Relaxed structures from a DFT study of Er on As's site in As2Te3 (C2/m)

They can include metastable forms and reference structures, such as a clean host or a free molecule. Learned potentials proposed many of the starting structures, and made any amorphous part.

A periodic cell (As19ErTe30), relaxed in r2SCAN+rVV10:
50
Lattice="-0.8559 0 9.9521 7.3066 -10.0542 0.0239 7.3066 10.0542 0.0239" pbc="T T T"
Te 5.452 -5.976 0.35
Te 5.327 -1.981 0.403
Te 12.809 0.002 0.359
Te 5.326 1.989 0.402
Te 5.452 5.982 0.351
As 10.155 -4.098 1.346
As 10.154 4.103 1.347
As 10.337 0.001 1.482
As 2.779 -1.942 1.573
As 2.779 1.949 1.569
Te 7.547 -3.93 2.706
Te 7.617 0.003 2.702
Te 7.55 3.935 2.709
Te 7.417 -7.999 2.845
Te 7.416 8.004 2.848
Te 3.61 -4.023 3.373
Te 11.088 -2.027 3.413
Te 3.516 0.004 3.409
Te 11.09 2.029 3.411
Te 3.611 4.028 3.371
As 8.42 -5.959 4.23
As 8.596 -1.975 4.228
As 8.598 1.978 4.229
As 8.419 5.964 4.232
Er 0.966 0.006 4.991
As 12.267 0.005 5.498
As 5.352 -5.979 5.694
As 5.232 -1.996 5.689
As 5.237 2.003 5.693
As 5.357 5.987 5.697
Te 10.206 -4.012 6.582
Te 2.704 -2.044 6.552
Te 2.709 2.05 6.552
Te 10.202 4.016 6.583
Te 9.959 0.002 6.694
Te 6.346 -8.148 6.976
Te 6.344 8.154 6.977
Te 6.312 -3.933 7.198
Te 6.242 0 7.168
Te 6.318 3.939 7.202
As 3.619 -4.046 8.622
As 10.92 -2.009 8.588
As 10.92 2.016 8.588
As 3.624 4.053 8.621
As 3.516 0.002 8.725
Te 8.395 -6.007 9.601
Te 8.446 -1.967 9.623
Te 8.446 1.969 9.623
Te 8.391 6.01 9.603
Te 0.989 0.002 9.674

A periodic cell (As19ErTe30, charge -2), relaxed in r2SCAN+rVV10:
50
Lattice="-0.8559 0 9.9521 7.3066 -10.0542 0.0239 7.3066 10.0542 0.0239" pbc="T T T"
Te 5.409 -6.033 0.373
Te 5.346 -2.023 0.42
Te 12.721 -0.004 0.402
Te 5.349 2.01 0.422
Te 5.412 6.024 0.37
As 10.09 -4.136 1.332
As 10.084 4.123 1.337
As 10.27 -0.007 1.542
As 2.783 -1.929 1.557
As 2.785 1.919 1.553
Te 7.441 -3.989 2.659
Te 7.491 -0.011 2.684
Te 7.437 3.976 2.661
Te 7.382 -8.117 2.872
Te 7.378 8.11 2.872
Te 3.525 -4.026 3.394
Te 10.955 -2.042 3.409
Te 3.554 -0.004 3.368
Te 10.951 2.032 3.409
Te 3.532 4.015 3.388
As 8.325 -6 4.178
As 8.447 -2.015 4.172
As 8.444 1.999 4.17
As 8.317 5.993 4.178
Er 1.044 -0.004 5.02
As 12.291 -0.004 5.513
As 5.559 -5.972 5.82
As 5.431 -2.022 5.816
As 5.43 1.999 5.812
As 5.559 5.96 5.817
Te 10.339 -4.026 6.522
Te 10.339 4.016 6.523
Te 2.864 -2.043 6.554
Te 2.864 2.031 6.551
Te 9.94 -0.007 6.673
Te 6.426 -8.329 6.995
Te 6.428 8.324 6.993
Te 6.441 -3.975 7.312
Te 6.358 -0.006 7.286
Te 6.446 3.963 7.301
As 3.648 -4.093 8.632
As 10.853 -2.003 8.6
As 10.853 1.992 8.604
As 3.656 4.077 8.633
As 3.577 -0.008 8.715
Te 8.388 -6.053 9.554
Te 8.379 -1.996 9.615
Te 1.023 -0.008 9.639
Te 8.377 1.983 9.616
Te 8.382 6.037 9.554

A periodic cell (As19ErTe30, charge -1, atomic moments summing to 0.5 μB), relaxed in r2SCAN+rVV10:
50
Lattice="-0.8559 0 9.9521 7.3066 -10.0542 0.0239 7.3066 10.0542 0.0239" pbc="T T T"
Te 5.421 -6 0.359
Te 5.318 -1.994 0.416
Te 12.762 0.005 0.382
Te 5.317 2.001 0.415
Te 5.423 6.009 0.36
As 10.113 -4.11 1.333
As 10.109 4.116 1.336
As 10.306 0.002 1.518
As 2.763 -1.931 1.572
As 2.764 1.942 1.567
Te 7.477 -3.955 2.661
Te 7.541 0.002 2.671
Te 7.478 3.958 2.666
Te 7.382 -8.056 2.859
Te 7.38 8.066 2.86
Te 3.547 -4.023 3.383
Te 11.004 -2.028 3.404
Te 3.526 0.005 3.387
Te 11.005 2.032 3.405
Te 3.549 4.03 3.381
As 8.349 -5.967 4.194
As 8.501 -1.989 4.18
As 8.504 1.992 4.183
As 8.347 5.976 4.194
Er 1 0.006 5.011
As 12.289 0.005 5.523
As 5.479 -5.961 5.773
As 5.34 -2.002 5.767
As 5.343 2.006 5.769
As 5.488 5.97 5.776
Te 10.297 -4.016 6.54
Te 2.787 -2.041 6.549
Te 10.289 4.022 6.541
Te 2.79 2.05 6.554
Te 9.952 0.001 6.682
Te 6.388 -8.239 6.997
Te 6.393 8.252 6.999
Te 6.38 -3.936 7.283
Te 6.297 0.001 7.252
Te 6.388 3.94 7.284
As 3.625 -4.057 8.632
As 10.883 -2.006 8.592
As 10.878 2.016 8.592
As 3.631 4.065 8.631
As 3.521 0.001 8.713
Te 8.381 -6.024 9.566
Te 8.408 -1.976 9.612
Te 8.403 1.981 9.611
Te 8.375 6.027 9.571
Te 0.985 0.002 9.653

A periodic cell (As19ErTe30), relaxed in r2SCAN+rVV10:
50
Lattice="-0.8559 0 9.9521 7.3066 -10.0542 0.0239 7.3066 10.0542 0.0239" pbc="T T T"
Te 5.38 -6.1 0.376
Te 5.515 -2.108 0.418
Te 5.517 2.11 0.417
Te 5.382 6.102 0.377
Te 12.682 0 0.492
As 10.136 -3.965 1.425
As 10.154 -0.001 1.426
As 2.943 2.019 1.45
As 10.133 3.962 1.42
As 2.944 -2.016 1.455
Te 7.34 0 2.577
Te 7.425 -4.076 2.683
Te 7.425 4.076 2.684
Te 7.563 -8.015 2.892
Te 7.563 8.012 2.893
Te 3.727 -4.095 3.418
Te 10.819 -1.994 3.442
Te 3.761 -0.001 3.406
Te 10.821 1.989 3.437
Te 3.725 4.094 3.412
As 8.303 -1.993 4.118
As 8.304 1.991 4.116
As 8.575 -6.01 4.346
As 1.293 -0.001 4.32
As 8.575 6.007 4.348
As 5.073 -2.109 5.593
As 5.082 2.103 5.603
As 5.317 -6.062 5.775
As 12.726 -0.001 5.827
As 5.322 6.063 5.779
Te 2.605 2.099 6.547
Te 2.602 -2.099 6.55
Te 10.222 0 6.561
Te 10.16 -3.954 6.655
Te 10.159 3.952 6.657
Te 6.257 -0.005 6.896
Te 6.261 -3.994 7.164
Te 6.263 3.993 7.17
Te 6.354 -8.046 7.311
Te 6.358 8.045 7.314
Er 3.66 0.001 8.448
As 3.615 -4.16 8.617
As 10.913 -1.948 8.586
As 10.916 1.947 8.586
As 3.618 4.162 8.618
Te 8.386 -1.984 9.581
Te 8.386 1.977 9.583
Te 8.4 -6.02 9.66
Te 8.398 6.017 9.658
Te 1.002 -0.003 9.807

A periodic cell (As19ErTe30, charge -2), relaxed in r2SCAN+rVV10:
50
Lattice="-0.8559 0 9.9521 7.3066 -10.0542 0.0239 7.3066 10.0542 0.0239" pbc="T T T"
Te 5.487 2.014 0.346
Te 5.352 -6.126 0.427
Te 5.516 -2.156 0.43
Te 5.297 6.084 0.403
Te 12.623 -0.034 0.559
As 2.923 -2.052 1.307
As 10.031 -4.007 1.417
As 10.063 -0.001 1.454
As 3.008 1.934 1.473
As 10.121 4.031 1.478
Te 7.266 -0.018 2.595
Te 7.338 4.093 2.567
Te 7.325 -4.131 2.729
Te 7.533 -8.042 2.829
Te 7.501 8.03 2.79
Te 3.668 4.116 3.334
Te 3.626 -4.133 3.352
Te 3.712 -0.057 3.389
Te 10.706 -1.996 3.455
Te 10.732 1.998 3.453
As 8.193 -2.011 4.149
As 8.206 2.052 4.056
As 8.468 6.024 4.238
As 8.524 -6.051 4.303
As 1.24 -0.044 4.25
As 5.21 2.301 5.521
As 5.366 6.201 5.821
As 5.517 -6.189 5.88
As 12.826 -0.043 5.916
As 5.311 -2.086 6.031
Te 2.679 -2.211 6.467
Te 10.292 0.005 6.528
Te 2.747 2.065 6.504
Te 10.166 -3.95 6.64
Te 10.295 3.905 6.618
Te 6.498 0.455 6.902
Te 6.335 4.082 7.106
Te 6.463 -8.135 7.41
Te 6.33 -4.127 7.358
Te 6.395 8.022 7.434
Er 3.882 -0.175 8.267
As 3.652 -4.246 8.6
As 10.858 -1.956 8.639
As 10.866 1.913 8.628
As 3.577 4.138 8.586
Te 8.346 1.967 9.533
Te 8.383 -6.068 9.623
Te 8.324 -1.97 9.575
Te 1.179 -0.022 9.648
Te 8.374 5.954 9.592

A periodic cell (As19ErTe30, charge +2), relaxed in r2SCAN+rVV10:
50
Lattice="-0.8559 0 9.9521 7.3066 -10.0542 0.0239 7.3066 10.0542 0.0239" pbc="T T T"
Te 5.368 -6.151 0.33
Te 5.545 -2.061 0.424
Te 5.464 2.185 0.359
Te 5.294 6.118 0.384
Te 12.641 -0.022 0.621
As 9.991 3.928 1.168
As 2.816 2.037 1.314
As 10.071 -0.08 1.444
As 10.023 -4.028 1.48
As 3.065 -1.955 1.575
Te 7.204 -0.007 2.503
Te 7.342 -4.122 2.648
Te 7.403 4.122 2.677
Te 7.528 -8.048 2.879
Te 7.594 7.989 2.93
Te 3.622 4.153 3.29
Te 10.685 -2.048 3.361
Te 3.781 0.057 3.406
Te 3.8 -4.14 3.515
Te 10.632 1.909 3.845
As 8.153 -2.015 4.077
As 7.988 2.013 4.15
As 8.504 -6.039 4.33
As 1.281 0.003 4.316
As 8.594 6.035 4.414
As 4.901 -2.209 5.34
As 5.412 -6.105 5.821
As 13.077 0.016 5.809
As 5.246 2.121 5.754
As 5.399 6.093 5.845
Te 10.416 0.096 6.08
Te 2.67 2.146 6.487
Te 10.204 -3.853 6.616
Te 2.548 -2.136 6.571
Te 10.226 3.951 6.71
Te 6.244 -0.037 6.867
Te 6.227 -3.933 7.058
Te 6.301 4.071 7.346
Te 6.485 -8.033 7.435
Te 6.41 8.058 7.401
Er 3.662 0.037 8.423
As 3.667 -4.156 8.512
As 11 1.933 8.616
As 3.552 4.162 8.559
As 10.902 -1.982 8.728
Te 8.335 -1.875 9.515
Te 8.382 1.962 9.488
Te 8.304 -6.059 9.588
Te 8.419 6.025 9.667
Te 0.989 -0.122 9.828

A periodic cell (As19ErTe30, charge -2), relaxed in r2SCAN+rVV10:
50
Lattice="-0.8559 0 9.9521 7.3066 -10.0542 0.0239 7.3066 10.0542 0.0239" pbc="T T T"
Te 5.313 -6.117 0.414
Te 5.451 -2.061 0.426
Te 5.452 2.066 0.424
Te 5.313 6.121 0.415
Te 12.586 0.003 0.54
As 10.049 -4.009 1.419
As 2.897 -2.006 1.432
As 10.026 0.004 1.411
As 2.897 2.01 1.426
As 10.049 4.011 1.418
Te 7.274 -4.125 2.621
Te 7.195 -0.001 2.582
Te 7.276 4.123 2.623
Te 7.446 -8.024 2.79
Te 7.447 8.024 2.79
Te 3.564 -4.134 3.331
Te 3.566 4.135 3.331
Te 10.669 -1.99 3.437
Te 3.624 0 3.395
Te 10.669 1.991 3.435
As 8.146 -2.041 4.07
As 8.147 2.046 4.072
As 1.137 0.003 4.211
As 8.406 -6.012 4.251
As 8.405 6.017 4.252
As 5.352 -2.211 5.76
As 5.354 2.196 5.772
As 5.527 -6.152 5.891
As 12.89 -0.002 5.925
As 5.531 6.144 5.892
Te 2.775 -2.145 6.482
Te 10.346 0.001 6.499
Te 2.773 2.144 6.481
Te 10.308 -3.946 6.6
Te 10.307 3.947 6.599
Te 6.377 -0.005 6.947
Te 6.419 -4.057 7.297
Te 6.422 4.062 7.302
Te 6.477 -8.069 7.43
Te 6.481 8.07 7.429
Er 3.687 0.002 8.363
As 3.618 -4.182 8.61
As 10.862 -1.934 8.601
As 10.862 1.933 8.6
As 3.623 4.184 8.611
Te 8.318 -1.967 9.495
Te 8.316 1.964 9.495
Te 8.368 -6.016 9.589
Te 8.366 6.015 9.588
Te 1.002 -0.003 9.723

A periodic cell (As19ErTe30), relaxed in HSE06:
50
Lattice="-0.8559 0 9.9521 7.3066 -10.0542 0.0239 7.3066 10.0542 0.0239" pbc="T T T"
Te 5.367 -6.099 0.368
Te 5.493 -2.119 0.412
Te 5.495 2.121 0.413
Te 5.369 6.1 0.37
Te 12.666 -0.001 0.476
As 10.152 -3.956 1.423
As 10.165 0 1.424
As 2.961 2.031 1.447
As 10.149 3.953 1.417
As 2.962 -2.027 1.452
Te 7.359 0 2.558
Te 7.451 -4.087 2.681
Te 7.452 4.086 2.683
Te 7.605 -8.02 2.887
Te 7.605 8.018 2.889
Te 3.718 -4.113 3.413
Te 10.809 -1.985 3.435
Te 3.763 -0.002 3.399
Te 10.81 1.982 3.433
Te 3.715 4.11 3.407
As 8.306 -1.993 4.091
As 8.307 1.991 4.092
As 8.577 -6.007 4.326
As 1.321 -0.001 4.307
As 8.578 6.005 4.328
As 5.054 -2.122 5.589
As 5.063 2.117 5.6
As 5.299 -6.069 5.788
As 5.304 6.068 5.792
As 12.726 0 5.862
Te 2.604 -2.118 6.539
Te 2.607 2.118 6.536
Te 10.239 -0.001 6.588
Te 10.16 -3.953 6.673
Te 10.157 3.951 6.675
Te 6.2 -0.003 6.866
Te 6.242 -3.995 7.149
Te 6.245 3.995 7.159
Te 6.336 -8.035 7.319
Te 6.338 8.035 7.321
Er 3.637 0.001 8.443
As 3.607 -4.17 8.63
As 10.905 -1.952 8.594
As 10.909 1.951 8.593
As 3.611 4.172 8.631
Te 8.403 -1.99 9.603
Te 8.405 1.985 9.604
Te 8.422 -6.025 9.679
Te 8.42 6.022 9.678
Te 1.007 -0.003 9.855

A periodic cell (As19ErTe30, charge -2), relaxed in HSE06 with forces of up to 0.14 eV/Å left:
50
Lattice="-0.8559 0 9.9521 7.3066 -10.0542 0.0239 7.3066 10.0542 0.0239" pbc="T T T"
Te 5.459 2.008 0.326
Te 5.324 -6.117 0.428
Te 5.491 -2.167 0.411
Te 5.279 6.08 0.402
Te 12.598 -0.033 0.543
As 2.942 -2.042 1.307
As 10.05 -4.017 1.429
As 10.063 0.001 1.437
As 3.015 1.914 1.451
As 10.126 4.041 1.49
Te 7.284 -0.013 2.555
Te 7.353 4.093 2.567
Te 7.35 -4.135 2.701
Te 7.564 -8.057 2.824
Te 7.536 8.043 2.795
Te 3.63 -4.136 3.342
Te 3.65 4.121 3.307
Te 10.686 -1.996 3.449
Te 3.729 -0.041 3.356
Te 10.712 1.988 3.445
As 8.2 2.04 4.033
As 8.189 -2.012 4.112
As 1.285 -0.037 4.243
As 8.481 6.027 4.222
As 8.528 -6.052 4.276
As 5.229 2.363 5.555
As 5.496 -6.218 5.898
As 5.353 6.229 5.857
As 12.823 -0.055 5.954
As 5.296 -2.126 6.068
Te 2.689 -2.233 6.429
Te 2.765 2.097 6.49
Te 10.308 0.001 6.557
Te 10.289 3.892 6.634
Te 10.173 -3.948 6.66
Te 6.486 0.495 6.854
Te 6.318 4.138 7.141
Te 6.446 -8.145 7.428
Te 6.293 -4.184 7.369
Te 6.379 8.031 7.476
Er 3.885 -0.185 8.226
As 3.636 -4.261 8.607
As 10.852 1.91 8.64
As 3.569 4.144 8.606
As 10.841 -1.956 8.652
Te 8.403 -6.067 9.639
Te 8.336 -1.971 9.583
Te 8.364 1.962 9.556
Te 8.391 5.965 9.621
Te 1.19 -0.029 9.657

A periodic cell (As19ErTe30, charge +2), relaxed in HSE06:
50
Lattice="-0.8559 0 9.9521 7.3066 -10.0542 0.0239 7.3066 10.0542 0.0239" pbc="T T T"
Te 5.363 -6.15 0.328
Te 5.57 -2.045 0.437
Te 5.446 2.231 0.353
Te 5.253 6.098 0.397
Te 12.612 -0.021 0.635
As 10.015 3.935 1.122
As 2.844 2.05 1.308
As 10.055 -0.104 1.411
As 10.025 -4.057 1.501
As 3.102 -1.867 1.535
Te 7.184 -0.007 2.494
Te 7.314 -4.128 2.666
Te 7.45 4.142 2.683
Te 7.547 -8.075 2.881
Te 7.625 8.002 2.945
Te 10.626 -2.049 3.338
Te 3.576 4.18 3.3
Te 3.761 0.036 3.429
Te 3.792 -4.181 3.574
Te 10.588 1.882 3.906
As 8.12 -1.998 4.063
As 7.959 2.009 4.135
As 8.459 -6.036 4.31
As 1.297 0.003 4.33
As 8.58 6.036 4.423
As 4.876 -2.369 5.277
As 5.382 -6.167 5.809
As 13.051 0.013 5.828
As 5.295 2.179 5.752
As 5.372 6.124 5.862
Te 10.414 0.108 6.092
Te 2.742 2.166 6.465
Te 10.19 -3.821 6.628
Te 2.597 -2.159 6.569
Te 6.305 0.059 6.843
Te 10.242 3.941 6.759
Te 6.223 -4.001 7.011
Te 6.458 -8.054 7.432
Te 6.264 4.116 7.358
Te 6.383 8.066 7.395
Er 3.755 0.045 8.386
As 3.678 -4.159 8.5
As 3.542 4.146 8.56
As 10.998 1.945 8.651
As 10.88 -2.016 8.754
Te 8.336 -1.855 9.511
Te 8.373 1.985 9.488
Te 8.312 -6.103 9.6
Te 8.467 6.029 9.648
Te 1.065 -0.095 9.819

A periodic cell (As19ErTe30, charge -2), relaxed in HSE06:
50
Lattice="-0.8559 0 9.9521 7.3066 -10.0542 0.0239 7.3066 10.0542 0.0239" pbc="T T T"
Te 5.287 -6.105 0.419
Te 5.439 -2.079 0.42
Te 5.441 2.083 0.418
Te 5.287 6.108 0.42
Te 12.567 0.003 0.537
As 10.06 -4.017 1.419
As 2.918 -2.002 1.417
As 10.03 0.003 1.399
As 2.918 2.006 1.411
As 10.06 4.02 1.42
Te 7.299 -4.122 2.624
Te 7.211 -0.001 2.563
Te 7.301 4.121 2.626
Te 7.478 -8.027 2.787
Te 7.477 8.027 2.788
Te 3.563 -4.139 3.318
Te 3.565 4.14 3.317
Te 10.658 -1.99 3.42
Te 3.623 0 3.368
Te 10.658 1.99 3.418
As 8.153 -2.025 4.04
As 8.154 2.029 4.041
As 8.423 -6.006 4.226
As 1.165 0.003 4.199
As 8.421 6.01 4.227
As 5.341 -2.24 5.775
As 5.344 2.228 5.784
As 5.509 -6.152 5.919
As 12.873 -0.002 5.95
As 5.512 6.146 5.919
Te 2.795 -2.164 6.472
Te 10.348 0.001 6.532
Te 2.794 2.163 6.47
Te 10.307 -3.943 6.62
Te 10.306 3.944 6.619
Te 6.322 -0.003 6.926
Te 6.387 -4.076 7.308
Te 6.388 4.081 7.313
Te 6.451 -8.077 7.434
Te 6.452 8.077 7.433
Er 3.676 0.001 8.357
As 3.611 -4.185 8.62
As 10.857 -1.939 8.614
As 10.857 1.937 8.612
As 3.616 4.187 8.62
Te 8.337 -1.97 9.51
Te 8.336 1.968 9.51
Te 8.394 -6.018 9.595
Te 8.391 6.017 9.595
Te 1.006 -0.001 9.751

A periodic cell (As19ErTe30), relaxed in DD-RSH-CAM:
50
Lattice="-0.8559 0 9.9521 7.3066 -10.0542 0.0239 7.3066 10.0542 0.0239" pbc="T T T"
Te 5.38 -6.101 0.374
Te 5.511 -2.119 0.424
Te 5.514 2.121 0.425
Te 5.382 6.103 0.375
Te 12.674 -0.001 0.487
As 10.14 -3.954 1.421
As 10.151 -0.001 1.429
As 10.137 3.951 1.415
As 2.95 -2.036 1.461
As 2.949 2.039 1.456
Te 7.352 0.001 2.552
Te 7.44 -4.093 2.672
Te 7.44 4.091 2.673
Te 7.61 -8.017 2.887
Te 7.61 8.015 2.888
Te 3.732 -4.113 3.417
Te 10.81 -1.988 3.445
Te 3.779 -0.002 3.406
Te 10.811 1.985 3.443
Te 3.729 4.11 3.411
As 8.294 -1.998 4.101
As 8.295 1.996 4.101
As 8.579 -6.007 4.348
As 1.325 -0.001 4.328
As 8.58 6.005 4.35
As 5.042 -2.118 5.571
As 5.052 2.113 5.584
As 5.303 -6.061 5.773
As 5.309 6.061 5.777
As 12.742 0 5.85
Te 2.574 -2.122 6.537
Te 2.577 2.122 6.533
Te 10.242 -0.001 6.574
Te 10.154 -3.953 6.668
Te 10.151 3.951 6.671
Te 6.218 -0.004 6.85
Te 6.242 -3.988 7.155
Te 6.246 3.988 7.165
Te 6.343 -8.029 7.325
Te 6.345 8.03 7.327
Er 3.646 0.001 8.441
As 3.622 -4.167 8.623
As 10.919 -1.951 8.591
As 10.922 1.95 8.59
As 3.625 4.169 8.625
Te 8.392 -1.987 9.594
Te 8.394 1.982 9.595
Te 8.413 -6.025 9.669
Te 8.41 6.022 9.667
Te 1 -0.004 9.851

A periodic cell (As19ErTe30, charge -2), relaxed in DD-RSH-CAM:
50
Lattice="-0.8559 0 9.9521 7.3066 -10.0542 0.0239 7.3066 10.0542 0.0239" pbc="T T T"
Te 5.474 2.012 0.349
Te 5.346 -6.117 0.424
Te 5.504 -2.168 0.44
Te 5.292 6.085 0.399
Te 12.613 -0.034 0.546
As 2.921 -2.057 1.326
As 10.041 -4.005 1.42
As 10.059 -0.003 1.451
As 3 1.941 1.473
As 10.118 4.03 1.476
Te 7.272 -0.014 2.564
Te 7.343 4.101 2.559
Te 7.346 -4.155 2.707
Te 7.57 -8.048 2.823
Te 7.524 8.041 2.781
Te 3.626 -4.142 3.342
Te 3.67 4.113 3.328
Te 3.736 -0.048 3.368
Te 10.693 -1.997 3.456
Te 10.714 1.992 3.456
As 8.187 2.05 4.039
As 8.179 -2.015 4.126
As 1.274 -0.041 4.247
As 8.465 6.028 4.235
As 8.53 -6.057 4.309
As 5.207 2.315 5.528
As 5.359 6.202 5.842
As 5.522 -6.186 5.891
As 12.844 -0.058 5.94
As 5.294 -2.092 6.036
Te 2.672 -2.222 6.417
Te 10.316 0.005 6.537
Te 2.728 2.083 6.489
Te 10.169 -3.951 6.648
Te 10.308 3.903 6.625
Te 6.487 0.479 6.881
Te 6.325 4.086 7.122
Te 6.453 -8.13 7.42
Te 6.317 -4.138 7.371
Te 6.386 8.011 7.47
Er 3.875 -0.169 8.243
As 3.646 -4.241 8.599
As 10.858 -1.956 8.641
As 10.87 1.916 8.635
As 3.582 4.137 8.595
Te 8.35 1.967 9.546
Te 8.388 -6.065 9.636
Te 8.328 -1.978 9.588
Te 8.376 5.96 9.604
Te 1.175 -0.02 9.667

A periodic cell (As19ErTe30, charge +2), relaxed in DD-RSH-CAM:
50
Lattice="-0.8559 0 9.9521 7.3066 -10.0542 0.0239 7.3066 10.0542 0.0239" pbc="T T T"
Te 5.362 -6.143 0.328
Te 5.56 -2.071 0.439
Te 5.465 2.203 0.357
Te 5.279 6.111 0.386
Te 12.628 -0.008 0.627
As 10.002 3.925 1.164
As 2.831 2.047 1.332
As 10.058 -0.075 1.444
As 10.014 -4.028 1.474
As 3.07 -1.954 1.569
Te 7.201 -0.011 2.484
Te 7.329 -4.122 2.644
Te 7.414 4.123 2.663
Te 7.551 -8.062 2.884
Te 7.624 7.994 2.933
Te 3.611 4.17 3.289
Te 10.659 -2.053 3.358
Te 3.776 0.04 3.416
Te 3.781 -4.163 3.528
Te 10.604 1.904 3.851
As 8.14 -2.005 4.067
As 7.965 1.999 4.13
As 8.493 -6.025 4.321
As 1.303 0.002 4.338
As 8.586 6.019 4.418
As 4.895 -2.237 5.328
As 5.252 2.132 5.736
As 5.401 -6.112 5.811
As 13.093 0.027 5.82
As 5.402 6.095 5.847
Te 10.443 0.098 6.082
Te 2.687 2.157 6.468
Te 10.212 -3.844 6.608
Te 2.553 -2.149 6.551
Te 10.239 3.952 6.727
Te 6.241 -0.02 6.857
Te 6.216 -3.94 7.057
Te 6.477 -8.025 7.441
Te 6.28 4.068 7.355
Te 6.403 8.063 7.399
Er 3.67 0.03 8.418
As 3.684 -4.151 8.519
As 11 1.943 8.617
As 3.557 4.16 8.559
As 10.899 -1.984 8.736
Te 8.333 -1.869 9.53
Te 8.369 1.963 9.488
Te 8.311 -6.077 9.597
Te 8.439 6.025 9.666
Te 1.004 -0.115 9.839

A periodic cell (As19ErTe30, charge -2), relaxed in DD-RSH-CAM:
50
Lattice="-0.8559 0 9.9521 7.3066 -10.0542 0.0239 7.3066 10.0542 0.0239" pbc="T T T"
Te 5.296 -6.109 0.418
Te 5.452 -2.08 0.429
Te 5.453 2.084 0.428
Te 5.297 6.113 0.42
Te 12.575 0.003 0.545
As 10.044 -4.009 1.417
As 2.903 -2.013 1.433
As 10.018 0.003 1.41
As 2.904 2.016 1.426
As 10.045 4.012 1.418
Te 7.284 -4.128 2.613
Te 7.198 0 2.56
Te 7.287 4.126 2.615
Te 7.476 -8.024 2.782
Te 7.475 8.024 2.782
Te 3.567 -4.14 3.323
Te 3.568 4.141 3.321
Te 10.655 -1.992 3.432
Te 3.63 0 3.381
Te 10.655 1.992 3.43
As 8.136 -2.032 4.048
As 8.137 2.038 4.05
As 8.415 -6.004 4.244
As 1.158 0.003 4.213
As 8.414 6.008 4.245
As 5.342 -2.225 5.761
As 5.346 2.212 5.771
As 5.524 -6.145 5.908
As 12.894 -0.002 5.94
As 5.527 6.139 5.908
Te 2.773 -2.163 6.467
Te 10.355 0.001 6.508
Te 2.771 2.163 6.465
Te 10.309 -3.944 6.604
Te 10.308 3.945 6.603
Te 6.356 -0.004 6.933
Te 6.401 -4.059 7.314
Te 6.403 4.065 7.319
Te 6.465 -8.07 7.443
Te 6.467 8.07 7.442
Er 3.678 0.002 8.362
As 3.624 -4.181 8.614
As 10.87 -1.937 8.606
As 10.87 1.936 8.604
As 3.628 4.182 8.614
Te 8.328 -1.969 9.501
Te 8.327 1.966 9.502
Te 8.383 -6.015 9.59
Te 8.38 6.014 9.589
Te 0.996 -0.002 9.748
